DFT results

r²SCAN predicts that a (11-20)-oriented slab of potassium yttrium tetrafluoride (roughly 8 angstroms thick, using the ordered phase's crystallographic axes, outermost potassium atoms replaced by rubidium) has an electron affinity of 0.68 eV.
PBE+D3(BJ) gives NaGaSe2 (101) in I4/mcm, #140 (7.4 Å thin film) (remark: doubtful: it includes the strain energy of another functional's geometry) a surface energy of 0.62 J/m2.
vdW-DF-cx gives the point defect La_Ca in CaCH2O3Cl in C2/m, #12 (1/4 substitution) a net spin moment of the cell of 1 μB and a largest spin moment on one atom of 0.212 μB.
HSEsol gives an isolated sheet of BiVC2 (remark: doubtful) an ionization potential of 6.34 eV.
GGA-PBEsol predicts that TaVN2 (11-20) in P-6m2, #187 (7.2 Å thin film) has a density of states within about 0.2 eV of the Fermi level of 0.677 states/eV per atom.
GGA-PBEsol predicts that RhCo (100) in C2/m, #12 (4.2 Å thin film) has a magnetic moment of 1.32 μB/atom.
rVV10 predicts that an isolated sheet of stannous oxide in Pnma, #62 (thickness of 2 layers) has an electron affinity of 3.22 eV. When SnO (P4/nmm) is measured, the electron affinity is 3.8 eV (printed film about 4 nm thick, UPS).
GGA-PBEsol gives the neutral point defect Va_O (site 4 of 4) in MgCdZn2O4 in Pm, #6 (simulation box of 32 atoms) a mean outward shift of the defect site's first shell of neighbours of -0.217 Å and a largest shift of a host atom of 0.385 Å.
PBE+D3(BJ) gives β-zirconium nitride chloride a volume of 17.2 Å³/atom. When it is measured, the volume is 17.29 Å³/atom (diffraction).
GGA-PBEsol predicts that MnP-type nickel germanide (100) (5.3 Å thin film) has a surface energy of 1.87 J/m2.
GGA-PBEsol gives scheelite strontium tungstate in I41/a, #88 a lattice constant a of 5.406 Å, a lattice constant c of 11.84 Å, a density of 6.437 g/cm³, a mean distance to the nearest neighbour of 1.914 Å and a shortest distance between two atoms of 1.786 Å. In the lab, it shows a = 5.411, c = 11.924 Å (tetragonal) and a density of 6.372 g/cm³ (tetragonal, X-ray).
r²SCAN gives a neutral Sn vacancy (3-fold site) in Sn4As3 in R-3m (28-atom cell) a density of states within about 0.4 eV of the Fermi level of 0.342 states/eV per atom.
PET-MAD-S 1.6 (machine-learned potential) predicts that Cs2PdPt2S4 in C2/m, #12 has a shear modulus (Hill average) of 10.87 GPa, a Young's modulus (Hill average) of 28.71 GPa, a highest zone-centre vibration of the computed cell of 381.4 cm⁻¹, an energy of mixing from Cs2Pt3S4 and Cs2Pd3S4 in the Fmmm structure of -3.677 meV/atom, a Poisson's ratio (Hill average) of 0.320 and a longitudinal speed of sound in a polycrystal of 2.618 km/s.
WC gives LiPd2Sb (110) in Fm-3m, #225 (6.8 Å thin film) a density of states within about 0.2 eV of the Fermi level of 0.351 states/eV per atom.
GGA-PBEsol predicts that W2MoN3 in Amm2, #38 has a density of states within about 0.4 eV of the Fermi level of 0.523 states/eV per atom.
DFT-LDA gives the (001) surface of galena (lead(II) sulfide) (8.8 Å thin film) a surface energy of 0.45 J/m2.
PBE+D3(BJ) predicts that BiSbSeTe2 in R3m, #160 has an elastic constant C33 of 51.23 GPa and an elastic constant C44 of 35.84 GPa.
DFT-LDA gives YCu2 (100) in Imma, #74 (6.4 Å thin film) a density of states within about 0.2 eV of the Fermi level of 0.738 states/eV per atom.
GGA-PBE predicts that the (11-20) surface of SiC in R-3m (4.6 Å film) has a mean distance to the nearest neighbour of 1.649 Å, a distance between the film's outermost nuclei of 2.860 Å and a shortest distance between two atoms of 1.397 Å.
PBE+D3(BJ) predicts that InGaS2 in R3m, #160 (remark: without LO-TO splitting) has a highest zone-center phonon of 323 cm-1.
GGA-PBEsol predicts that the (110) surface of TaRuNiAl in P4mm (4.2 Å film) has a work function of 4.56 eV.
GGA-PBEsol gives the (010) surface of Sc3InN4 in C2/m (6.4 Å film) an electron affinity of 3.20 eV.
MACE-MPA-0+D3(BJ) (machine-learned potential) predicts that CdBiO2Cl in P21/m has a volume of 19.1 Å³/atom. Experimentally, CdBiO2Cl (P21/m) has a volume of 18.65 Å³/atom (293 K, diffraction).
DFT-LDA predicts that InGaAl2N4 (11-20) in P3m1, #156 (6.5 Å thin film) has an electron affinity of 4.51 eV.
AM05 predicts that InAlGaAs3 in C2221 has an electron effective mass of 0.04 m_e.
PBEsol0 predicts that InGaBAlP4 in Pm (remark: doubtful: it includes the strain energy of another functional's geometry) has an energy of mixing from InGa2AlP4 and InB2AlP4 in the Amm2 structure of 23.26 meV/atom.
DFT-LDA predicts that Ga4AlAs5 in Cm, #8 has a calculated band gap of 0.74 eV. When Al0.2Ga0.8As (alloy, F-43m) is measured, the band gap is 1.7 eV (film, host layers of quantum well solar cell).
GGA-PBEsol predicts that the point defect N_C (3-fold site) in TaSiC2 in P63mc, #186 (dopant: N, 25%) has a density of states within about 0.4 eV of the Fermi level of 0.367 states/eV per atom.
SevenNet-0+D3(BJ) (machine-learned potential) predicts that a neutral S vacancy in 2H-MoS2 in P63/mmc (under +1.5% of biaxial strain in the (0001) plane, 24-atom cell, S-rich) has a formation energy of 3.23 eV.
DFT-LDA predicts that an isolated sheet of ZrSSe in C2/m, #12 (thickness of 2 layers) has a hole mass (harmonic mean over directions) of 0.204 m_e.
GGA-PBEsol gives MnAu4 (110) in I4/m, #87 (13.7 Å thin film) a work function of 4.98 eV.
GGA-PBEsol predicts that Ti2VMoN2 in Imm2, #44 has a density of states within about 0.2 eV of the Fermi level of 0.744 states/eV per atom.